Crystal  Space group  System  expt.  Theory  Result
In₂GeSiO₇  Cm  +2% biaxial strain in the (001) plane  -  HSE06@PBE  calculated smallest direct gap 4.130 eV
Sn₃Ge₃Si₂  P3m1  -  -  GFN1-xTB (tight binding)  bulk modulus 64 GPa
α-LiBO₂  -  -  a = 5.853, b = 4.346 Å (monoclinic, infinite BO2 chains, single crystal, P2_1/c setting, single-crystal XRD, on the paper's own axes), density 2.223 g/cm³ (298 K)  r2SCAN  lattice constant a 5.836 Å; lattice constant b 4.357 Å; lattice constant c 6.368 Å; density 2.261 g/cm³; mean distance to the nearest neighbour 1.493 Å; β of the conventional cell 115.5 °
Ga₈Te₃Se₃S₂  Pm  -  -  LDA  volume 24.9 Å³ per atom